Computed values

At the HSE06 level, Pd$_{9}$MnTa$_{2}$ [P4/mmm, No. 123] shows a calculated band gap E$_{g}$ of 0.0 eV.
According to r2SCAN, Al$_{7}$P$_{4}$Sb$_{3}$ [R3, No. 146] (-2% biaxial strain in the (11-20) plane) has an electron band mass of 0.32 m₀.
At the r2SCAN level, Ni$_{2}$CoSe$_{4}$ [C2/m, No. 12] (+1% biaxial strain in the (010) plane, other dimensions held) shows a DOS within ~0.2 eV of E$_{F}$ of 0.591 states/eV per atom, a strain energy E$_{s}$ of 1.913 meV per atom and a mean in-plane normal stress in the tension-positive convention of 2.047 GPa.
At the mTASK level, GaAlS$_{2}$Se [Cmc2$_{1}$, No. 36] (+1.6% biaxial strain in the (010) plane) shows a hole effective mass (harmonic mean over directions) of 0.953 m₀.
According to rVV10, BSeS [P$\bar{1}$, No. 2] has an electron band mass of 1.74 m₀.
Experiment gives unstrained Fe0.25Pt0.75 (alloy, Fm-3m) a saturation moment per atom of 0.94 μB (4.2 K, magnetization). According to r2SCAN, FePt3 [R-3m] (on the lattice of MoPt3) has a magnetic moment of 1.0 μB/atom.
At the r2SCAN level, Ir$_{3}$NbV$_{2}$ [P4/mmm, No. 123] shows a C33 of 448.3 GPa, a C44 of 148.0 GPa, a VRH Poisson's ratio of 0.316, a longitudinal acoustic velocity (polycrystalline average) of 5.497 km/s, a polycrystalline shear wave velocity of 2.853 km/s and a Debye temperature from elastic constants of 391.2 K.
At the HSE06 level, Ge$_{2}$SnSe$_{2}$Te$_{2}$ [C2/m, No. 12] (on the lattice of Ge2PtSe2Te2) shows a calculated band gap E$_{g}$ of 0.0 eV.
According to PBEsol, LuKO$_{2}$ [P6$_{3}$/mmc, No. 194] (at 10 GPa) has a C33 of 222.7 GPa, a C44 of 58.43 GPa, a VRH Poisson's ratio of 0.275, a longitudinal acoustic velocity (polycrystalline average) of 5.603 km/s, a polycrystalline shear wave velocity of 3.124 km/s and a Debye temperature from elastic constants of 432.0 K.
According to revTPSS, SnSi8C [R3m] (at 9 GPa) has a DOS within ~0.2 eV of E$_{F}$ of 0.171 states/eV per atom.
According to PET-MAD-S 1.6+D3(BJ) (machine-learned potential), Te2SbAsCl2 [Cm, no. 8] has an enthalpy of formation of -0.5 eV per atom.
At the HSE06+D3 level, AlGaSe$_{2}$ [P$\bar{6}$m2, No. 187] (-1% biaxial strain in the (0001) plane) shows an out-of-plane strain ε$_{⊥}$ for the (0001) orientation of 0.532 %.